Simulation summary

the (100) LiAg3Cl4 surface in I-42m (thickness t = 8.7 Å) was studied in WC, where its calculated smallest direct gap equals 2.348 eV.
the (100) CaBiO2I surface in I4mm (thickness t = 4.0 Å) was studied in DFT-PBEsol, where its calculated smallest direct gap equals 2.615 eV.
Within LAK, CsAlTe2 in I4/mcm is found to have a calculated smallest direct gap of 2.697 eV.
Within DFT-HSE06, a free-standing 2D crystal of MgGe2I6 in C2/m (layer number N = 1) is found to have a calculated smallest direct gap of 3.133 eV.
Within WC, the (010) wolframite-type GaNbO4 surface (thickness t = 11.1 Å) is found to have a calculated smallest direct gap of 2.746 eV.
LiZnCl3 in Cmc2_1 was studied in HSE06+D3(BJ), where its calculated smallest direct gap equals 5.917 eV.
SrGaSiH in P3m1 was studied in GW (G0W0 from PBE), where its calculated smallest direct gap equals 1.657 eV.
Within HSE06@PBE, tetragonal CsReO4 in I4_1/amd is found to have a calculated smallest direct gap of 5.944 eV.
Within HSE06+D3, a sheet of H2Cd2O3 in P-3m1 (2 layers) is found to have a calculated smallest direct gap of 2.313 eV.
Within DFT-HSE06, a (100)-oriented slab of Sr2In2O5 (≈14-Å-thick layer with the outermost Sr substituted by Ca, indices in the ordered crystal's lattice basis) is found to have a calculated smallest direct gap of 3.186 eV.
Within GW (G0W0 from r²SCAN), WMoS2Te2 in P2/m is found to have a calculated smallest direct gap of 1.644 eV.
the (010) CsHSe surface in P2_1/m (thickness t = 11.1 Å) was studied in mBEEF, where its calculated smallest direct gap equals 3.304 eV.
In the lab, Cd0.8Hg0.2Te (alloy, F-43m) shows a band gap of 1.05 eV (300 K, optical transmission). Within HSE12s, ordered Cd0.8Hg0.2Te in I-4m2 is found to have a calculated smallest direct gap of 1.202 eV.
Within HISS, SrYCuS3 in P21/m is found to have a calculated smallest direct gap of 2.066 eV.
the (100) Ba2SrB2O6 surface in C2/m (thickness t = 8.5 Å) was studied in HISS+SOC, where its calculated smallest direct gap equals 4.777 eV.
the (100) InAlO3 surface in Pnma (thickness t = 5.2 Å) was studied in HISS+SOC, where its calculated smallest direct gap equals 3.979 eV.
Within DFT-HSE06, the (10-11) RaAs2O6 surface in P-31m (thickness t = 13.9 Å) is found to have a calculated smallest direct gap of 4.902 eV.
the (11-20) CdAlSbS surface in R3m (thickness t = 8.5 Å) was studied in HISS, where its calculated smallest direct gap equals 2.397 eV.
LaCoPoO6 in P312 was studied in DFT-HSE06, where its calculated smallest direct gap equals 2.723 eV.
Within DFT-HSE06, the (010) Ga5AlN3Sb3 surface in Cm (thickness t = 16.7 Å) is found to have a calculated smallest direct gap of 1.611 eV.
Within DFT-r2SCAN, Ag2SnTiS4 in Pmn2_1 is found to have a calculated smallest direct gap of 1.377 eV.
Within DFT-PBEsol, the (11-20) Ba2AuP surface in R-3m (thickness t = 13.9 Å) is found to have a calculated smallest direct gap of 0.478 eV.
the (010) AgBi2S3Cl surface in P2_1/m (thickness t = 7.9 Å) was studied in DFT (LDA), where its calculated smallest direct gap equals 0.905 eV.
Within HSEsol, a (11-20)-oriented slab of SrHgO2 (approximately 12 Å thick) is found to have a calculated smallest direct gap of 3.744 eV.